Simulation summary

Neutral Va_In (next to 2 S and 2 Se) in In5CuS4Se4 (No. 111) (supercell of 28 atoms) was studied in DFT-PBEsol (remark: doubtful: the moment doesn't fit the electron count, so bands are partly filled on this k-mesh), where its theoretical widest gap near the Fermi level equals 0.436 eV and its theoretical gap between filled and empty levels equals 0.000 eV. In experiments on In5CuS4Se4 (phase not stated), the band gap is 1.3 eV (film, spray pyrolysis).

Within optB88-vdW, Si2GeSn (No. 24) is found to have a theoretical widest gap near the Fermi level of 0.359 eV and a theoretical gap between filled and empty levels of 0.359 eV.

Within DFT-PBEsol, S_O (site 1 of 3) in ZnSr2O3 (No. 62) (1 out of 24) is found to have a theoretical widest gap near the Fermi level of 2.641 eV and a theoretical gap between filled and empty levels of 2.641 eV.

Within DFT (LDA), a neutral Ga interstitial in ZnGa6SnN8 (Pm) (32-atom cell) (remark: doubtful) is found to have a theoretical widest gap near the Fermi level of 0.318 eV.

A neutral F vacancy in cubic RbNiF3 (Pm-3m) (30-atom cell) was studied in r2SCANh, where its theoretical widest gap near the Fermi level equals 1.158 eV, its net spin moment of the cell equals 1 μB and its largest spin moment on one atom equals 1.773 μB.

Within hybrid DFT (HSE06), Sr_Sc (site 1 of 2) in C-type scandium oxide (1 out of 16) (remark: doubtful: the k-mesh, or the interpolation on it, may be too coarse) is found to have a theoretical widest gap near the Fermi level of 5.456 eV. In the lab, undoped Sc2O3 (Ia-3) shows a band gap of 5.7 eV.

Zn3CdO4 (No. 166) was studied in DFT-PBEsol, where its theoretical widest gap near the Fermi level equals 0.308 eV and its theoretical gap between filled and empty levels equals 0.308 eV. Measurements on Zn3CdO4 (alloy, P63mc) find a band gap of 2.46 eV (film, near-band-edge luminescence).

Within SCAN+rVV10, Bi5AuCa8 (No. 82) is found to have a theoretical widest gap near the Fermi level of 0.532 eV and a theoretical gap between filled and empty levels of 0.532 eV.

Within DFT (r2SCAN), Ti2CaSrN4 (No. 99) is found to have a theoretical widest gap near the Fermi level of 1.173 eV and a theoretical gap between filled and empty levels of 1.173 eV.

Neutral W_i in calcium tungstate (No. 15) (supercell of 24 atoms) was studied in DFT-PBEsol, where its theoretical widest gap near the Fermi level equals 1.507 eV and its theoretical gap between filled and empty levels equals 1.089 eV.

ZnCaBaP2 (No. 36) was studied in hybrid DFT (HSE06), where its theoretical widest gap near the Fermi level equals 1.294 eV and its theoretical gap between filled and empty levels equals 1.294 eV.

I_Cl in Fr2SiCl6 (No. 225) (1 out of 24) was studied in hybrid DFT (HSE06) (remark: doubtful: the cell isn't fully relaxed), where its theoretical widest gap near the Fermi level equals 3.949 eV and its theoretical gap between filled and empty levels equals 3.949 eV.